First-principles data

[r²SCAN] CuZnCr4O8 (F-43m, no. 216): largest spin moment on one atom = 2.850 μB
[r²SCAN] BaNiFeF7 (C2, no. 5): largest spin moment on one atom = 4.260 μB
[GGA-PBE] HfTiFe2H2 (Amm2, no. 38), +1.6% equibiaxial strain in (001), other strain components zero (remark: doubtful): largest spin moment on one atom = 0.333 μB
[vdW-DF-cx] O3-type NaCrS2 (R-3m, no. 166): largest spin moment on one atom = 3.049 μB [expt.: ordered moment 3 μB (O3-type layered, rhombohedral, for Cr, quoted experimental value)]
[PBE+U] CdCuMnO4 (Cmcm): largest spin moment on one atom = 3.080 μB
[PBE+U] Gd4NSe3Cl3 (P63mc, no. 186): largest spin moment on one atom = 6.870 μB
[r²SCAN] MnCu3Ni2O6 (P-3m1, no. 164): largest spin moment on one atom = 3.880 μB
[GGA-PBE] β-TiBr3 (P63/mcm, no. 193): largest spin moment on one atom = 0.182 μB
[HSE] CdMnSSe (P3m1, no. 156), ferromagnetic (10-10) planes stacked antiferromagnetically: largest spin moment on one atom = 4.282 μB
[PBE+U] Na3Gd3GaAs4 (P63mc, no. 186): largest spin moment on one atom = 7.060 μB
[GGA-PBE] Nb5Fe4Si4 (I4/m): largest spin moment on one atom = 0.000 μB
[PBE0] Cs2MnS2 (Ibam, no. 72) (remark: not the ground state): largest spin moment on one atom = 4.317 μB
[GGA-PBE] Mn2HF (P-4m2, no. 115) (remark: doubtful): largest spin moment on one atom = 2.965 μB
[PBE+U] Eu2Ni9Cu3P7 (P-6, no. 174): largest spin moment on one atom = 6.660 μB
[GGA-PBE] Sr2MnPtO6 (P4/mmm, no. 123) (remark: doubtful): largest spin moment on one atom = 2.868 μB
[GGA-PBE] MoCoB (Pnma): largest spin moment on one atom = 0.000 μB